Simulation summary

When Zr3TiC4 [Pm-3m] is calculated with WC, the electronic density of states near the Fermi level (within about 0.4 eV) is 0.168 states/eV per atom.

We ran PET-OMat-S (machine-learned potential) on WGeSi [Fdd2] and found that its volume per atom is 14.5 Å³/atom.

We ran DFT (r2SCAN) on TiTaCu2 [Pmmm] (remark: without LO-TO splitting) and found that its highest phonon wavenumber at q = 0 (without LO–TO splitting) is 275 cm^-1.

In experiments on SrS (Fm-3m), the bulk modulus is 58 GPa (powder). We ran PET-OMAD-S (machine-learned potential) on rock-salt SrS [Fm-3m] and found that its bulk modulus is 51 GPa.

Experiment gives AlH3 (R-3c) a density of 1.48 g/cm³ and a = 4.449, c = 11.804 Å (powder). When AlH3 [R-3c] is calculated with DFT-PBEsol, the density ρ is 1.562 g/cm^3, the nearest-neighbor distance averaged over all atoms is 1.724 Å, the unit cell dimension a is 4.334 Å, the c is 11.77 Å and the ⟨dNN⟩ (H site, 2-fold coordination) is 1.724 Å.

When MgAgAs-type NiLuSb is calculated with PET-OMAD-S (machine-learned potential) (remark: without LO-TO splitting), the highest phonon wavenumber at q = 0 (without LO–TO splitting) is 184 cm^-1.

We ran MS2 on AlScN₂ [P-4m2] (with the lattice vectors of GaAlN₂) and found that its CBM effective mass is 0.56 mₑ.

We ran DFT-PBEsol on AlB2-type ScB₂ (-0.8% biaxial strain parallel to (10-10)) and found that its electronic density of states near the Fermi level (within about 0.2 eV) is 0.302 states/eV per atom, its mean magnitude of the group velocity on the Fermi surface is 6.107 10⁵ m/s, its directionally averaged bare plasma frequency is 5.706 eV, its mean ρ0 × λ over crystal directions is 9.614 10⁻¹⁶ Ω m², its strain energy is 2.021 meV/atom and its mean in-plane normal stress in the tension-positive convention is -4.221 GPa.